DFT results

| Crystal | Symmetry | System | Functional | Result | lab value |
|---|---|---|---|---|---|
| In4Se3S | Cm | temperature: 300 | r2SCAN+rVV10 | largest eigenvalue of κ_lat (r2SCAN, phonon BTE, T = 300 K) 10.70 W m⁻¹ K⁻¹; isotope-pure κph at T = 300 K, averaged over directions (BTE, r2SCAN) 7.28 W m⁻¹ K⁻¹; four-phonon scattering fraction for heat-carrying modes at 300 K from the Boltzmann transport equation with r2SCAN 15.0 %; thermal-conductivity-weighted median phonon mean free path at 300 K from r2SCAN BTE calculations 87.6 nm; lattice thermal conductivity κa at 300 K from r2SCAN BTE calculations 1.63 W m⁻¹ K⁻¹; lattice thermal conductivity along the b axis at 300 K (BTE, r2SCAN) 10.70 W m⁻¹ K⁻¹ | - |
| Mg2N8Si5 | Cc | temperature: 600 | HSE06 | κL along the highest-κL direction (BTE, HSE06, 600 K) 6.63 W m⁻¹ K⁻¹; average lattice thermal conductivity without isotope scattering at 600 K from the Boltzmann transport equation using HSE06 5.39 W m⁻¹ K⁻¹; 4ph share of the total scattering rate of heat-carrying phonons at 600 K (HSE06 phonon BTE) 17.5 %; mean free path above which phonons carry half of the heat at 600 K (Boltzmann transport, HSE06) 46.3 nm; lattice contribution to the a-axis thermal conductivity at 600 K (HSE06 + BTE) 5.60 W m⁻¹ K⁻¹; lattice thermal conductivity κb at 600 K from HSE06 BTE calculations 4.29 W m⁻¹ K⁻¹ | - |
| AgCr2Te4 | Fd-3m | - | r²SCAN | average interband ε2 from 800 to 2500 nm 12.3; average C_abs/V of a small sphere in water (λ = 700–1350 nm) 9.1 μm² per μm³; average C_abs/V of a small sphere in water (λ = 400–700 nm) 13.3 μm² per μm³ | - |
| AuPd2Zr2 | Cmcm | - | the Boltzmann equation for a metal (r2SCAN, scaled by Ziman's formula, with PBEsol's spin-orbit correction) | r2SCAN Ziman electron-phonon resistivity at 77 K, SOC-corrected where applicable 7.43 μΩ cm | - |
| Au2BaSe4Si | I222 | - | r²SCAN | ε∞ (r2SCAN) 6.83 | - |
| AgN2P | I-42d | - | Boltzmann equation in r2SCAN | relative coherence contribution to the lattice thermal conductivity at 300 K (BTE, r2SCAN) 2.36 %; κph anisotropy ratio (max/min, 300 K, r2SCAN-BTE) 1.03; minimum over directions of the r2SCAN lattice thermal conductivity (LTC) at 300 K 14.7 W m⁻¹ K⁻¹; average relative linewidth ⟨Γ/ω⟩ at 300 K from the r2SCAN phonon Boltzmann equation 1.55 %; isotropic average of the lattice thermal conductivity tensor at 300 K (Boltzmann transport, r2SCAN meta-GGA) 14.91 W m⁻¹ K⁻¹ | - |
| Cr2Te4Ti | C2/m | - | r2SCAN+rVV10 | ρ 6.30 g cm⁻³; energy above the lowest-energy combination of other phases -6 meV atom⁻¹; E_coh 3.81 eV atom⁻¹; total DOS at the Fermi energy 0.17 per eV per atom | - |
| GaO8V3 | Cm | - | r2SCAN+U | ρ 4.26 g cm⁻³; energy above the lowest-energy combination of other phases 32 meV atom⁻¹ | - |
| Ga2P4Sr3 | Pnnm | - | TASK | calculated smallest vertical gap minus fundamental gap at the TASK level 0.00 eV | - |
| LiBeAs | P4/nmm | - | r²SCAN | volume per atom 14.4 Å³ per atom | volume = 14.57 Å³/atom (diffraction) |
| stannite CZGeS | - | - | r2SCANh | volume per atom 18.5 Å³ per atom | - |
| S4SnSr2 | Pnma | - | HSE06 | calculated direct band gap 3.60 eV; calculated band gap including spin-orbit coupling 3.56 eV; ρ 3.26 g cm⁻³; energy above the lowest-energy combination of other phases -49 meV atom⁻¹ | S4SnSr2 (orthorhombic): density = 3.76 g/cm³ (X-ray density) |